First-principles data

* MgSc6Ir5 [C2/m], Rh substituting for Ir (site 1 of 3), 1 in 10: r2SCAN meta-GGA electronic density of states near the Fermi level (within about 0.4 eV) 0.348 states/eV per atom
* CaRh3GaGe [P-6m2], neutral vacancy on the Ca sublattice (VCa), 36-atom simulation cell: r2SCAN meta-GGA mean radial displacement of the defect's first coordination shell (positive outward) -0.037 Å, maximum host-atom displacement 0.613 Å
* Mg3La3Ir2Au [P31m], neutral Mg self-interstitial (Mg_i), 27-atom simulation cell: vdW-DF-cx electronic density of states near the Fermi level (within about 0.4 eV) 0.624 states/eV per atom
* half-Heusler MnPtSn: r2SCAN meta-GGA bulk modulus K 115 GPa
* Sc2Fe3Si [P6_3/mmc], (10-10) slab, 12.7-Å-thick slab: SevenNet-0 (machine-learned potential) specific surface energy 1.68 J/m2
* HfPo [Fm-3m]: GAM volume per atom 27.9 A^3/atom [observed: HfPo (P63/mmc): volume = 23.95 Å³/atom (diffraction)]
* MgSc3Pt2 [Pmc2_1], neutral vacancy on the Pt sublattice (VPt) (next to 4 Mg and 5 Sc), 24-atom simulation cell: r2SCAN meta-GGA electronic density of states near the Fermi level (within about 0.4 eV) 0.847 states/eV per atom
* Pd6Ga8Al [R-3], neutral vacancy on the Pd sublattice (VPd), 30-atom simulation cell: DFT (PBEsol) electronic density of states near the Fermi level (within about 0.4 eV) 0.280 states/eV per atom
* Hf3ZrNi4Ga2Sb2 [C2]: r2SCAN meta-GGA (remark: doubtful) CBM effective mass 0.58 m₀
* LaPtAl [Pnma], (001) slab, 7.8-Å-thick slab: MS-PBEl work function 2.52 eV
* FrCdCl3 [P6_3/mmc], substitutional Te impurity at the Cl site (TeCl), 1 out of 18: EV93 M_tot per cell 1.001 μ_B, maximum site-projected spin moment 0.478 μ_B
* RbAlO2 [I-42d], (110) slab, 11.9-Å-thick slab: r2SCAN+D3(BJ)-ATM specific surface energy 1.40 J/m2
* Ir3Co4Pt [P4mm], (110) slab, 9.3-Å-thick slab: DFT (PBEsol) specific surface energy 2.93 J/m2
* In5NP3As [R3m]: rSCAN (remark: doubtful: it includes the strain energy of another functional's geometry) formation enthalpy -0.20 eV/atom
* Ni4Al [Imma], (001) slab, 11.9-Å-thick slab: HSE06 hybrid DFT net magnetic moment μ 0.47 μB per atom
* red lead (Pb3O4), substitutional Ge impurity at the Pb site (GePb) (6-fold site), 1 out of 12: r2SCAN+rVV10 computed largest eigenvalue gap in the neighborhood of the Fermi level 1.465 eV, computed ε(lowest unoccupied) − ε(highest occupied) 1.465 eV [observed: undoped Pb3O4 (P42/mbc): band gap = 2.1 eV (powder, optical)]
* Sc4PdGa3 [Pmm2], substitutional Ta impurity at the Sc site (TaSc) (next to 7 Ga), 1 out of 16: vdW-DF2 (remark: doubtful: it includes the strain energy of another functional's geometry) substitution energy 1.43 eV
* BiMoN3 [C2/c]: DFT-LDA (remark: doubtful) CBM effective mass 0.44 m₀
* Fe2Sb3 [R-3c], (10-11) slab, 10.4-Å-thick slab: DFT (PBEsol) specific surface energy 1.33 J/m2
* CrNi4 [I4/m], (110) slab, 7.8-Å-thick slab: MEAM (force field) specific surface energy 2.09 J/m2
* AlInB4N2Sb4 [Cm]: HSE06 hybrid DFT (remark: doubtful: the average over energy may be far from the value at the Fermi level itself, and can even change the other way) electronic density of states near the Fermi level (within about 0.4 eV) 0.055 states/eV per atom
* Cd2HfSnO6 [R3], substitutional Bi impurity at the Sn site (BiSn), 1 out of 4: PET-OMat-S+D3(BJ) (machine-learned potential) substitution energy 2.74 eV
* CaMg3O4 [Pmmm], neutral O self-interstitial (O_i), 32-atom simulation cell: HSE06 hybrid DFT maximum host-atom displacement 0.686 Å
* BaTiV2O8 [C2/m]: HSE06 hybrid DFT computed smallest valence-to-conduction band gap at the same k-point 3.937 eV